compound	symmetry	system	functional	remark	result	experiment
C<sub>3</sub>TaTiV	P3m1, #156	-	PET-OMat-S (machine-learned potential)	-	shear modulus (VRH average) 185.4 GPa; Hill Young's modulus E<sub>H</sub> 454.1 GPa; elastic modulus C<sub>11</sub> 517.4 GPa; elastic modulus C<sub>12</sub> 152.8 GPa; elastic modulus C<sub>13</sub> 163.3 GPa; elastic modulus C<sub>33</sub> 483.0 GPa	-
AlCoMnNb	F-43m, #216	-	DFT (r2SCAN)	-	shear modulus (VRH average) 132.2 GPa; Hill Young's modulus E<sub>H</sub> 329.7 GPa; elastic modulus C<sub>11</sub> 392.1 GPa; elastic modulus C<sub>12</sub> 129.1 GPa; elastic modulus C<sub>44</sub> 132.7 GPa	-
B2 IrAl	Pm-3m	-	DFT (r2SCAN)	doubtful: the smearing may have much effect on the result	shear modulus (VRH average) 110.7 GPa; Hill Young's modulus E<sub>H</sub> 290.1 GPa; elastic modulus C<sub>11</sub> 354.6 GPa; elastic modulus C<sub>12</sub> 203.7 GPa; VRH Poisson's ratio 0.310; isotropic aggregate V<sub>P</sub> 5.442 km s⁻¹	-
Bi<sub>2</sub>NiO<sub>6</sub>Si	R3, #146	-	MACE-MPA-0 (machine-learned potential)	-	shear modulus (VRH average) 62.36 GPa; Hill Young's modulus E<sub>H</sub> 159.7 GPa; elastic modulus C<sub>11</sub> 244.8 GPa; elastic modulus C<sub>12</sub> 123.7 GPa; elastic modulus C<sub>13</sub> 56.15 GPa; elastic modulus C<sub>33</sub> 171.6 GPa	-
As<sub>3</sub>Nb<sub>4</sub>P	P1, #1	P1 order with 50% unlike pairs	SevenNet-0 (machine-learned potential)	-	shear modulus (VRH average) 50.62 GPa; Hill Young's modulus E<sub>H</sub> 136.0 GPa; largest normal-mode wavenumber at the simulation cell's Brillouin-zone center 330.1 cm^-1; energy relative to the Cm ordering 9.000 meV per atom; VRH Poisson's ratio 0.343; isotropic aggregate V<sub>P</sub> 5.347 km s⁻¹	-
wurtzite GaSb	P63mc	-	DFT (PBE)	doubtful	shear modulus (VRH average) 26.74 GPa; Hill Young's modulus E<sub>H</sub> 67.21 GPa; elastic modulus C<sub>11</sub> 83.91 GPa; elastic modulus C<sub>12</sub> 34.04 GPa; elastic modulus C<sub>13</sub> 18.88 GPa; elastic modulus C<sub>33</sub> 103.1 GPa	GaSb (F-43m): shear modulus 34.2 GPa (isotropic average of measured elastic constants), Young's modulus 85 GPa (polycrystal, 298 K)
Hf<sub>3</sub>Si<sub>8</sub>Ti<sub>5</sub>	Pm, #6	-	PET-MAD-S 1.6 (machine-learned potential)	-	shear modulus (VRH average) 93.33 GPa; Hill Young's modulus E<sub>H</sub> 229.1 GPa	-
NbO<sub>6</sub>Sr<sub>2</sub>Zr	C2/m, #12	-	SevenNet-0 (machine-learned potential)	-	shear modulus (VRH average) 56.56 GPa; Hill Young's modulus E<sub>H</sub> 150.7 GPa; VRH Poisson's ratio 0.332; isotropic aggregate V<sub>P</sub> 6.451 km s⁻¹; polycrystalline transverse sound velocity 3.232 km s⁻¹; Θ<sub>D</sub> (elastic) 448.2 K	-
barium titanate (BaTiO<sub>3</sub>)	Pm-3m, #221	on the lattice of SrTiO3	PET-MAD-S 1.6+D3(BJ) (machine-learned potential)	-	shear modulus (VRH average) 142.8 GPa; Hill Young's modulus E<sub>H</sub> 354.7 GPa; elastic modulus C<sub>11</sub> 412.4 GPa; elastic modulus C<sub>12</sub> 137.7 GPa; elastic modulus C<sub>44</sub> 146.5 GPa	unstrained BaTiO3 (cubic, Pm-3m): Young's modulus 120 GPa (ceramic, above Tc), C11 214 GPa, C12 140 GPa, C44 119 GPa; unstrained BaTiO3 (tetragonal, P4mm): shear modulus 67 GPa (polycrystal, 293 K, isotropic average from single-crystal data)
CoIrTi	Imma, #74	-	SevenNet-l3i5 (machine-learned potential)	-	shear modulus (VRH average) 61.77 GPa; Hill Young's modulus E<sub>H</sub> 168.2 GPa; VRH Poisson's ratio 0.362; isotropic aggregate V<sub>P</sub> 4.923 km s⁻¹; polycrystalline transverse sound velocity 2.292 km s⁻¹; Θ<sub>D</sub> (elastic) 318.2 K	-
CdS<sub>2</sub>Zn	P3m1, #156	-	MACE-MPA-0 (machine-learned potential)	-	shear modulus (VRH average) 21.48 GPa; Hill Young's modulus E<sub>H</sub> 57.29 GPa; elastic modulus C<sub>11</sub> 84.79 GPa; elastic modulus C<sub>12</sub> 44.74 GPa; elastic modulus C<sub>13</sub> 36.72 GPa; elastic modulus C<sub>33</sub> 113.1 GPa	-
CSi<sub>9</sub>	I-4, #82	-	PET-OMat-S (machine-learned potential)	-	shear modulus (VRH average) 68.28 GPa; Hill Young's modulus E<sub>H</sub> 166.7 GPa; elastic modulus C<sub>11</sub> 176.8 GPa; elastic modulus C<sub>12</sub> 52.57 GPa; elastic modulus C<sub>13</sub> 66.11 GPa; elastic modulus C<sub>33</sub> 171.1 GPa	-
InBi	P63/mmc	-	PET-OMat-S (machine-learned potential)	-	shear modulus (VRH average) 6.07 GPa; Hill Young's modulus E<sub>H</sub> 17.38 GPa; structural energy difference relative to the P4/nmm form 55.81 meV per atom; VRH Poisson's ratio 0.432; isotropic aggregate V<sub>P</sub> 2.454 km s⁻¹; polycrystalline transverse sound velocity 0.850 km s⁻¹	-
Ga<sub>2</sub>In<sub>2</sub>Se<sub>3</sub>Te	P3m1, #156	-	SevenNet-0+D3(BJ) (machine-learned potential)	-	shear modulus (VRH average) 10.95 GPa; Hill Young's modulus E<sub>H</sub> 29.06 GPa; elastic modulus C<sub>11</sub> 59.31 GPa; elastic modulus C<sub>12</sub> 26.82 GPa; elastic modulus C<sub>13</sub> 13.44 GPa; elastic modulus C<sub>33</sub> 37.77 GPa	-
GeSi<sub>13</sub>	Cm, #8	-	MACE-MPA-0 (machine-learned potential)	-	shear modulus (VRH average) 48.35 GPa; Hill Young's modulus E<sub>H</sub> 121.9 GPa; VRH Poisson's ratio 0.261; Vickers hardness predicted by an empirical model 7.301 GPa; isotropic aggregate V<sub>P</sub> 7.706 km s⁻¹; polycrystalline transverse sound velocity 4.382 km s⁻¹	-
InAlO3	Pm-3m	-	SevenNet-0 (machine-learned potential)	-	shear modulus (VRH average) 68.76 GPa; Hill Young's modulus E<sub>H</sub> 183.9 GPa; elastic modulus C<sub>11</sub> 268.4 GPa; elastic modulus C<sub>12</sub> 148.1 GPa; elastic modulus C<sub>44</sub> 75.21 GPa; VRH Poisson's ratio 0.337	-